How well do first-principles methods describe BaTeO3 (P21/m)?

### Volume
| source | value | notes |
|---|---|---|
| lab | 18.76 Å³/atom | diffraction |
| WC | 18.24 Å³/atom | calculated |
| HSE06 hybrid DFT | 18.88 Å³/atom | calculated |
| MACE-MPA-0 (machine-learned potential) | 19.6 Å³/atom | calculated |
| PBEsol+D3(BJ) | 17.44 Å³/atom | calculated |
| vdW-DF3-opt2 | 18.43 Å³/atom | calculated |
| GGA-PBE | 19.43 Å³/atom | calculated |
| r²SCAN+rVV10 | 18.32 Å³/atom | calculated |
| PET-OMAD-S (machine-learned potential) | 18.46 Å³/atom | calculated |
| B3LYP | 19.83 Å³/atom | calculated |
| HSEsol | 18.01 Å³/atom | calculated |
| SevenNet-0+D3(BJ) (machine-learned potential) | 18.83 Å³/atom | calculated |
| PBE0 | 18.84 Å³/atom | calculated |
| GGA-PBEsol | 18.13 Å³/atom | calculated |
| r2SCAN meta-GGA | 18.77 Å³/atom | calculated |

### Highest zone-center phonon (calculated without LO-TO splitting)
| source | value | notes |
|---|---|---|
| lab | 750 cm⁻¹ | infrared absorption |
| GGA-PBEsol | 727.4 cm⁻¹ | calculated |
| r²SCAN+rVV10 | 752 cm⁻¹ | calculated |
| B3LYP | 739 cm⁻¹ | calculated |
| HSE06 hybrid DFT | 769 cm⁻¹ | calculated |
| r2SCAN meta-GGA | 748 cm⁻¹ | calculated |

### Band gap
| source | value | notes |
|---|---|---|
| lab | 3.8 eV | optical gap, from a Tauc plot for direct transitions, at an unstated temperature, by diffuse reflectance, on a powder |
| lab | 3.7 eV | powder, diffuse reflectance |
| r2SCAN meta-GGA | 3.15 eV | calculated |
| GGA-PBEsol | 2.48 eV | calculated |
| DFT-LDA | 2.74 eV | calculated |
| WC | 2.58 eV | calculated |
| HSE06 hybrid DFT | 3.89 eV | calculated |
| MGGAC | 3.29 eV | calculated |
| GW (G0W0 from r²SCAN) | 4.87 eV | calculated |
| r²SCAN+rVV10 | 3.08 eV | calculated |
| GGA-PBE | 2.71 eV | calculated |
| r²SCANh | 3.62 eV | calculated |
| G0W0 with spin-orbit coupling | 4.78 eV | calculated |
| B3LYP | 4.31 eV | calculated |
| PBE0 | 4.61 eV | calculated |
| SCAN | 3.07 eV | calculated |

### Direct gap
| source | value | notes |
|---|---|---|
| lab | 3.8 eV | smallest direct gap, powder, diffuse reflectance |
| GGA-PBEsol | 2.52 eV | calculated |
| HSEsol | 3.75 eV | calculated |
| GW (G0W0 from r²SCAN) | 4.91 eV | calculated |
| WC | 2.59 eV | calculated |
| HSE06@PBE | 3.69 eV | calculated |
| HSE06 hybrid DFT | 3.89 eV | calculated |
| GGA-PBE | 2.73 eV | calculated |
| DFT-LDA | 2.78 eV | calculated |
| SCAN | 3.12 eV | calculated |
| HSE06+D3 | 3.80 eV | calculated |
| GLLB-SC | 4.59 eV | calculated |
| PBE0 | 4.61 eV | calculated |
| MGGAC | 3.35 eV | calculated |
| r2SCAN meta-GGA | 3.20 eV | calculated |